First-principles data

GGA-PBEsol run on AgCuGeSe3 [Cm] (remark: doubtful: it includes the strain energy of another functional's geometry) finished: formation enthalpy = -0.2 eV atom⁻¹
PET-MAD-S 1.6 (machine-learned potential) run on Au3InBi4 [P-3m1] finished: bulk elastic modulus = 63 GPa
GGA-PBEsol run on L12 TiPd3 [Pm-3m] finished: D_calc = 10.55 g/cm^3, mean nearest-neighbour distance = 2.734 Å, lattice constant a = 3.866 Å, ⟨dNN⟩ (Pd site, 12-fold coordination) = 2.734 Å [measured: a = 3.82 Å (diffraction)]
GGA-PBEsol run on BSb [F-43m] finished: cell volume per atom = 18 Å^3/atom
GGA-PBEsol run on PtAu [P4/mmm], -1% biaxial strain in the (110) plane finished: lowest zone-center optical phonon frequency (negative if imaginary) = 105.3 cm-1
GGA-PBE run on O3-NaCoO2 [R-3m] finished: formation enthalpy = -1.3 eV atom⁻¹
GGA-PBE run on 3C-SiC [F-43m], (001)-plane biaxial strain: +3% finished: cell volume per atom = 11 Å^3/atom [measured: unstrained SiC (F-43m): volume = 10.35 Å³/atom (diffraction)]
MACE-MPA-0+D3(BJ) (machine-learned potential) run on tetragonal BaTiO3 finished: ΔE relative to Pm-3m = -4.50 meV per atom
GGA-PBEsol run on SiGe [P3m1], under uniaxial strain of +1.5% in the [0001] direction, other dimensions fixed (remark: without LO-TO splitting) finished: highest optical phonon frequency at Γ = 471 cm-1 [measured: Si0.5Ge0.5 (diamond-type random alloy, Fd-3m): highest zone-centre phonon = 490 cm⁻¹ (film, 300 K, Raman scattering)]
r²SCAN run on SnSi4Ge11 [Pm], -1% biaxial strain in the (010) plane finished: longest center-to-vertex distance in the Si coordination polyhedron = 2.539 Å, (010) out-of-plane strain = 0.456 %
LDA run on Ge2ZnO3 [P4mm] finished: average electron effective mass = 0.46 m_0
GGA-PBE run on Ta2WMo2 [C2/m] finished: electronic DOS in a window of about ±0.2 eV centered on the Fermi energy = 0.499 states/eV per atom
LDA run on Pb2SnHfO6 [P4/mmm], on the lattice of Pb2SnTiO6 finished: mean nearest-neighbour distance = 2.132 Å, ⟨dNN⟩ (Hf site, 6-fold coordination) = 1.986 Å
GGA-PBE run on Hf2NbTiO8 [P-42m] (remark: doubtful: the run may have ended in a false, metastable or unconverged electronic or spin state) finished: electronic DOS in a window of about ±0.4 eV centered on the Fermi energy = 0.339 states/eV per atom, max. atomic spin moment ms = 0.000 μ_B
optB88-vdW run on BaLaC12 [P4/mmm] finished: electronic DOS in a window of about ±0.4 eV centered on the Fermi energy = 0.621 states/eV per atom
GGA-PBE run on Ni2AgSn [Fm-3m] finished: cell volume per atom = 15 Å^3/atom